r2SCAN run on Sc6P2S3 [No. 12] finished: C11 = 161 GPa, C12 = 47.5 GPa, C13 = 59.9 GPa, C22 = 163 GPa, C23 = 59.5 GPa, C33 = 159 GPa
r2SCAN run on V4SnC2S [No. 187] finished: net magnetic moment μ = 0.0 Bohr magnetons per atom
r2SCAN+rVV10 run on CaThBr6 [No. 12] finished: volume = 35 A^3/atom
r2SCAN run on W4B3 [C2/m] (remark: metallic, and in good metals electrons carry most of the heat) finished: B/G = 2.08, compressional wave velocity = 5.86 km/s, shear wave velocity = 3.17 km/s, mean sound velocity v_m = 3.54 km/s, Debye temperature = 467 K, κ_L,min = 1.3 W/(m K)
r2SCAN run on Ca2Au3Ge2 [No. 12] finished: NN Au–Ge separation = 2.69 angstrom, NN Ca–Ge separation = 3.05 angstrom
r2SCAN run on ZrFeCoP2 [I-4m2] finished: Zr 4d contribution to N(E_F) in states per eV per Zr atom = 0.52, Fe 3d contribution to N(E_F) in states per eV per Fe atom = 0.76, Co 3d contribution to N(E_F) in states per eV per Co atom = 0.64, P 3p contribution to N(E_F) in states per eV per P atom = 0.13
r2SCAN run on ZrF4 [No. 2] finished: volume = 12 A^3/atom [experimental value: ZrF4 (P42/m): volume = 12.04 Å³/atom (293 K, diffraction)]
r2SCAN run on Ca2CoCuN [P4/mmm] finished: L* = 73, CIELAB a* = 3, CIELAB yellow-blue coordinate b* = 1, C* (CIELAB color) = 3
r2SCAN+rVV10 run on Sr5Si2As6 [Pbam] finished: average Bader charge of Sr = 1.41 e, average Bader charge of Si = 0.74 e, average Bader charge of As = -1.42 e
r2SCAN run on La6CO3N2 [No. 12] finished: C_abs/V of a small sphere in water (400–700 nm) = 13 μm²/μm³, C_abs/V of a small sphere in water (700–1350 nm) = 27 μm²/μm³
r2SCAN run on LaNi6As4 [No. 187] finished: L* = 73, CIELAB a* = 0.00, CIELAB yellow-blue coordinate b* = 5, C* (CIELAB color) = 5
r2SCAN run on Nb14RuIr [No. 65], 99Ru Mössbauer spectroscopy finished: Ru isomer shift δ (vs. Ru metal) = 0.01 mm/s, nuclear quadrupole coupling constant of ruthenium = 0.84 mm/s, electric field gradient V_zz at Ru = 10.9 ×10²¹ V/m², electric field gradient asymmetry η at the ruthenium nucleus = 0.30
r2SCAN+U run on Mn3SiS2F6 [No. 5] finished: formation energy from the elements = -2.5 eV atom⁻¹
HSE06 run on Hf2TiNi3PdAs4 [No. 6] finished: computed band gap including spin-orbit coupling = 0.00 eV
r2SCAN shifted to the HSE06 gap run on CsLiCd3O4 [No. 8] finished: computed offset of the absorption onset above the band gap = 0.03 eV, direct absorption onset at α = 10 μm⁻¹ = 3.10 eV, absorption coefficient at 589 nm from direct transitions = 0.00 per μm, ideal solar cell efficiency η (thickness L = 0.5 μm, direct absorption) = 16.0 %
r2SCAN run on Hf3Ru5B2 [No. 127] finished: unscreened plasma energy of the conduction electrons = 3.38 eV, minimum unscreened ħω_p over polarizations = 3.13 eV, ħω of the lowest plasmon = 15.63 eV, total solar absorptance of an opaque surface = 49 %, visible transmittance T_vis at a film thickness of 10 nm = 21 %, hyperbolic bandwidth = 0.00 eV
r2SCAN+rVV10 run on La4SiBiTe2 [P2/m] finished: C11 = 96.2 GPa, C12 = 29.6 GPa, C13 = 43.6 GPa, C22 = 100 GPa, C23 = 44.4 GPa, C33 = 86.1 GPa
r2SCAN run on Ba3Ir4Ge16 [I4/mmm] finished: number of electrons in occupied 5p states per Ba atom = 6.0, occupied Ba 5p band center relative to the Fermi level = -13.61 eV, number of electrons in occupied 5d states per Ir atom = 8.1, occupied Ir 5d band center relative to the Fermi level = -3.18 eV, number of electrons in occupied 4s states per Ge atom = 1.5, occupied Ge 4s band center relative to the Fermi level = -8.45 eV
r2SCAN+U+rVV10 run on BaSr2MnCl8 [No. 10] finished: spin splitting between the valence band edges = 0.59 eV, energy of the other spin channel's band edge above the conduction band minimum = 0.15 eV
r2SCAN run on FeAgZn2 [P4/mmm] finished: formation energy from the elements = 0.0 eV atom⁻¹
r2SCAN+rVV10 run on C24H22O12P4Rb2 [No. 2] finished: Bader volume averaged over Rb sites = 25.9 Å^3, Bader volume averaged over H sites = 4.7 Å^3, Bader volume averaged over C sites = 11.3 Å^3, Bader volume averaged over P sites = 3.5 Å^3, Bader volume averaged over O sites = 17.7 Å^3
r2SCAN run on AgVCl6 [No. 148] finished: energy above the convex hull = 30 meV/atom, atomization energy per atom = 2.97 eV atom⁻¹, crystal density = 3.38 g/cm³
r2SCAN run on BaAuGa2Ge [No. 119] finished: electronic density of states at the Fermi level N(E_F) = 0.34 per eV per atom
r2SCAN+rVV10 run on Rb3K2InCl6 [No. 12] finished: electron effective mass m* = 0.86 m0
r2SCAN run on LiH2AsO4 [Pna21] finished: pressure coefficient of the band gap dE_g/dP = 45.5 meV/GPa, computed change in band gap per unit volumetric strain = -1.60 eV, computed slope of the minimum direct gap vs. ln(V/V_0) = -1.60 eV, bulk modulus B = 35.1 GPa
r2SCAN+rVV10 run on NbBr3 [No. 2] finished: electron effective mass parallel to the layers = 3.8 m0, electron density-of-states effective mass = 6.7 m0, N_c at room temperature = 4.3e+20 per cm³, energy separation between the two lowest conduction bands = 0.23 eV, hole effective mass = 1.7 m0, hole effective mass parallel to the layers = 1.2 m0
r2SCAN run on MgAg6Ga [No. 123] finished: formation energy from the elements = -0.1 eV atom⁻¹
r2SCAN+rVV10 run on C12H4CoS12 [No. 2] finished: electronic density of states at the Fermi level N(E_F) = 0.071 per eV per atom
r2SCAN+U shifted to the HSE06 gap run on CuCoGaF6 [No. 163] finished: computed offset of the absorption onset above the band gap = 0.19 eV, direct absorption onset at α = 10 μm⁻¹ = 3.80 eV, absorption coefficient at 589 nm from direct transitions = 0.00 per μm, ideal solar cell efficiency η (thickness L = 0.5 μm, direct absorption) = 12.7 %
r2SCAN run on PaCuP2 [I4/mmm] finished: real relative permittivity (n² − k²) at 633 nm = 14, imaginary part of the relative permittivity at 633 nm = 22
r2SCAN+rVV10 run on In2Nb3Se4S2 [No. 187] finished: In 5s contribution to N(E_F) in states per eV per In atom = 0.039, In 5p contribution to N(E_F) in states per eV per In atom = 0.11, Nb 4d contribution to N(E_F) in states per eV per Nb atom = 0.81, Se 4p contribution to N(E_F) in states per eV per Se atom = 0.11, S 3p contribution to N(E_F) in states per eV per S atom = 0.059
r2SCAN run on Pt2Ge5 [No. 15] finished: volume = 18 A^3/atom